Calculated properties

[r2SCAN+U] KCoO2 (P212121): heat of formation = -1.40 eV per atom
[HSE06+D3] Sr2ICl3 (P3m1): heat of formation = -2.58 eV per atom
[DFT-PBEsol] LiSmSe2 (R-3m): Hubbard-I promotion energy of an f electron into empty conduction states = 6.4 eV
[r2SCAN+rVV10] AgAuF6 (Ia-3): density ρ = 6.74 g/cm³, E_hull (compound itself excluded from the hull) = -3 meV/atom, cohesive energy (E_coh) = 2.75 eV per atom
[DFT-PBE] Ta3Rh4Sn (P4/mmm): density ρ = 13.80 g/cm³, cohesive energy (E_coh) = 6.75 eV per atom, DOS at the Fermi level = 0.75 per eV per atom
[DFT-r2SCAN] Pb2SnF6 (P4/nmm): density ρ = 7.19 g/cm³, E_hull (compound itself excluded from the hull) = 8 meV/atom, cohesive energy (E_coh) = 4.08 eV per atom
[DFT-r2SCAN] CoBr2 (I-42d): density ρ = 4.04 g/cm³, E_hull (compound itself excluded from the hull) = 6 meV/atom, cohesive energy (E_coh) = 3.10 eV per atom [lab value: CoBr2 (P-3m1): cohesive energy = 2.99 eV per atom (heats of formation); CoBr2 (hexagonal, P-3m1): density = 4.909 g/cm³ (298 K)]
[DFT-PBE] HoPt3 (Pm-3m): shear modulus μ = 75 GPa, Young's modulus of elasticity = 196 GPa
[r2SCAN+rVV10] NiSb2 (Pa-3): heat of formation = -0.17 eV per atom [lab value: NiSb2 (ε, Pnnm): formation enthalpy = -74.1 kJ/mol]
[r2SCAN+rVV10] RbAgLa2Se4 (R-3m): heat of formation = -1.77 eV per atom
[DFT-HSE06] SrZnOS (P63mc): calculated bandgap = 3.82 eV
[r2SCAN with spin-orbit coupling] Sb2OS2 (Pccn): electronic band gap E_g at the r²SCAN+SOC level = 1.75 eV
[DFT-r2SCAN] IrIn2 (Fddd): density ρ = 11.69 g/cm³, cohesive energy (E_coh) = 4.23 eV per atom, DOS at the Fermi level = 0.49 per eV per atom
[DFT-r2SCAN] LiFeH2 (R-3m): heat of formation = 0.23 eV per atom
[DFT-PBE] CeRu3B2 (P6/mmm): average volume per atom = 13.3 Å³/atom [lab value: volume = 13.19 Å³/atom (diffraction)]
[AFQMC on cohesion (with the RPA's size correction)] CaGe(BO3)2 (R-3): AFQMC cohesive energy = 6.08 eV per atom, correlation fraction of the cohesive energy (E_coh^corr/E_coh) = 31 %